Calculated properties

According to PBEsol, ZrCuIn (space group P6$_{3}$/mmc, No. 194) has an elastic tensor component C$_{33}$ of 216.9 GPa, an elastic tensor component C$_{44}$ of 47.21 GPa, a Drude ħω_p (rms average over x, y and z) of 3.033 eV, an intraband plasma frequency ω$_{p}$ (E ∥ ab) of 3.153 eV, an intraband plasma frequency ω$_{p}$ (E ∥ c) of 2.776 eV and a direction-averaged ρλ of 28.36 10⁻¹⁶ Ω m².
At the PBEsol level, YNiGa (space group P-6m2, No. 187) shows an E$_{form}$ of -0.61 eV per atom.
At the r2SCAN level, ordered MgScMo$_{0.5}$W$_{0.5}$O$_{4}$ (space group C2/m, No. 12) (at 15 GPa) (remark: not the ground state; doubtful) shows a calculated band gap of 0.44 eV.
At the PET-OMat-S (machine-learned potential) level, B2 CoFe (space group Pm-3m, No. 221) (remark: without LO-TO splitting) shows a highest optical phonon frequency at Γ of 240 cm^-1.
According to r2SCAN, gamma''-NbNi$_{3}$ (space group I4/mmm, No. 139) (+0.5% uniaxial strain along [110]) has a softest optical mode frequency at q = 0 (negative if unstable) of 181.3 cm^-1.
According to r2SCAN, 9R-BaRuO$_{3}$ (+3.6% shear strain between [1-100] and [11-20]) has a mean density of states in a window of roughly ±0.4 eV centred on E$_{F}$ of 0.587 states/eV per atom, a strain energy of 3.039 meV per atom and a shear component of the stress tensor of 1.929 GPa.
At the vdW-DF-C09 level, Ta$_{2}$Ni$_{3}$Rh (space group R-3m, No. 166) (remark: doubtful: the average over energy may be far from the value at the Fermi level itself, and can even change the other way) shows a mean density of states in a window of roughly ±0.2 eV centred on E$_{F}$ of 1.159 states/eV per atom.
According to PET-MAD-S 1.6 (machine-learned potential), CuF3 (space group P6322) (-2% biaxial strain in the (10-10) plane) has a softest optical mode frequency at q = 0 (negative if unstable) of 169.5 cm^-1.
According to r2SCAN, KCu$_{2}$As$_{2}$ (space group I4/mmm, No. 139) has a mean atomic volume of 18.7 Å³/atom.
At the optB88-vdW level, ordered Fe$_{2}$Sb$_{0.5}$As$_{0.5}$ (space group Imma, No. 74) shows a mean density of states in a window of roughly ±0.4 eV centred on E$_{F}$ of 0.878 states/eV per atom, a degree of spin polarisation around E$_{F}$ of -24.89 % and a highest spin moment of any atom of 2.622 Bohr magnetons.
At the rVV10 level, YAuSTe (space group R-3m, No. 166) (on the lattice of LaAuSTe) shows a mean density of states in a window of roughly ±0.2 eV centred on E$_{F}$ of 0.031 states/eV per atom.
At the GFN1-xTB (tight binding) level, 3R-MoSe$_{2}$ (-3% uniaxial strain along [11-20]) (remark: doubtful: it relaxed to a cell whose proportions differ from the given one's by over 8%) shows a strain energy of 7.199 meV per atom and a uniaxial tensile stress (negative in compression) of -3.944 GPa.
At the HSE12 level, NbPt$_{2}$ (space group Fd-3m, No. 227) shows a calculated band gap of 0.00 eV.
According to PBEsol, Ba2Sc2Ag2Te5Se (space group Amm2) has an incompressibility of 45 GPa.
According to r2SCAN, Ta$_{2}$W$_{3}$Ni (space group R-3m, No. 166) has a mean density of states in a window of roughly ±0.2 eV centred on E$_{F}$ of 1.220 states/eV per atom, a Drude ħω_p (rms average over x, y and z) of 3.805 eV, an intraband plasma frequency ω$_{p}$ (E ∥ ab) of 4.036 eV, an intraband plasma frequency ω$_{p}$ (E ∥ c) of 3.295 eV, a direction-averaged ρλ of 9.384 10⁻¹⁶ Ω m² and an in-plane ρ$_{0}$ × λ (⊥ c) of 8.700 10⁻¹⁶ Ω m².
According to PBEsol, In4PAs3 (space group I-42m) has an elastic tensor component C$_{44}$ of 37.20 GPa, a Poisson's ratio (Voigt–Reuss–Hill average) of 0.294, an empirically estimated Vickers hardness of 4.200 GPa, a longitudinal sound speed in the polycrystalline material of 4.202 km s⁻¹, a speed of sound (shear waves, polycrystal) of 2.271 km s⁻¹ and a Debye temperature from elastic constants of 249.9 K.
At the r2SCAN+rVV10 level, ordered Mg$_{0.5}$Cd$_{0.5}$S$_{0.75}$Se$_{0.25}$ (space group R3m, No. 160) shows an E$_{form}$ of -1.22 eV per atom.
At the HSEsol level, PdSi$_{2}$ (space group I4/mcm, No. 140) (on the lattice of CoSi2) shows a softest optical mode frequency at q = 0 (negative if unstable) of -69.37 cm^-1.
At the r2SCAN+D3(BJ)-ATM level, K5RbOTe2 (space group I4mm) shows an average electron effective mass of 0.34 mₑ.
At the PBEsol level, SrCuP (space group P-6m2, No. 187) shows a mean density of states in a window of roughly ±0.2 eV centred on E$_{F}$ of 0.262 states/eV per atom, an average v$_{F}$ of 3.396 10⁵ m/s, a Voigt–Reuss–Hill shear modulus of 48.57 GPa, an isotropic Young's modulus in the Voigt–Reuss–Hill (VRH) scheme of 119.4 GPa, an elastic tensor component C$_{11}$ of 163.4 GPa and an elastic tensor component C$_{12}$ of 47.51 GPa.
According to r2SCAN, SbNbO4 (space group Cmc21) has a calculated band gap of 2.44 eV. Measurements on SbNbO4 (Pna21) find a band gap of 3.1 eV (powder, diffuse reflectance).
At the HSE06 level, InGa$_{5}$As$_{3}$Sb$_{3}$ (space group P3m1, No. 156) shows an E$_{form}$ of -0.31 eV per atom.
According to PBEsol, Rb$_{2}$InSbTe$_{4}$ (space group P2/m, No. 10) (remark: doubtful) has an orientationally averaged electronic relative permittivity ε$_{r}$,∞ of 11.30 and a polarization-averaged long-wavelength refractive index of 3.361.
According to PBEsol, LiCuGa$_{2}$Se$_{4}$ (space group I-4, No. 82) (-0.75% uniaxial strain along [110]) has a strain energy of 0.249 meV per atom and a uniaxial tensile stress (negative in compression) of -0.484 GPa.
According to r2SCANh, CsRbKBi (space group F-43m) has a calculated band gap of 1.26 eV.
At the r2SCAN level, Sc$_{2}$GaP (space group Cmcm, No. 63) (+1% biaxial strain in the (001) plane, other dimensions held) shows an average nearest-neighbor distance ⟨d$_{NN}$⟩ of 2.569 Å, a minimum first-shell coordination distance d$_{min}$ of Ga of 2.523 Å and a longest Ga–neighbour distance in the first coordination sphere of 3.179 Å.
At the MACE-MPA-0 (machine-learned potential) level, NaC$_{2}$O$_{2}$ (space group C2/m, No. 12) (remark: doubtful) shows a mean atomic volume of 13.7 Å³/atom.
According to LDA, HfVI$_{6}$ (space group C2/m, No. 12) (+1.5% biaxial strain in the (0001) plane, other dimensions held) has a magnetic moment per atom of 0.00 μ_B/atom.
At the Stillinger-Weber (force field) level, Hg$_{6}$SSe$_{4}$Te (space group P3m1, No. 156) shows an elastic tensor component C$_{44}$ of 16.67 GPa, a Poisson's ratio (Voigt–Reuss–Hill average) of 0.344, a longitudinal sound speed in the polycrystalline material of 3.025 km s⁻¹, a speed of sound (shear waves, polycrystal) of 1.473 km s⁻¹ and a Debye temperature from elastic constants of 161.4 K.
At the SOGGA level, Zn3PdCu4 (space group Im-3m) shows an incompressibility of 154 GPa.
At the HSE06 level, NbTiVSi$_{6}$ (space group Fmm2, No. 42) shows a mean density of states in a window of roughly ±0.2 eV centred on E$_{F}$ of 0.340 states/eV per atom.
According to PET-OMAD-S (machine-learned potential), ordered In$_{0.2}$Sc$_{0.2}$Ga$_{0.2}$Al$_{0.4}$N (space group Cm, No. 8) has a Voigt–Reuss–Hill shear modulus of 69.09 GPa, an isotropic Young's modulus in the Voigt–Reuss–Hill (VRH) scheme of 182.1 GPa, a Γ-point frequency of the computational cell's topmost phonon branch of 721.7 cm^-1, a mixing energy relative to InGa$_{2}$Al$_{2}$N$_{5}$ and InSc$_{2}$Al$_{2}$N$_{5}$ in the Imm2 structure of 9.583 meV per atom, a Poisson's ratio (Voigt–Reuss–Hill average) of 0.318 and a longitudinal sound speed in the polycrystalline material of 7.352 km s⁻¹.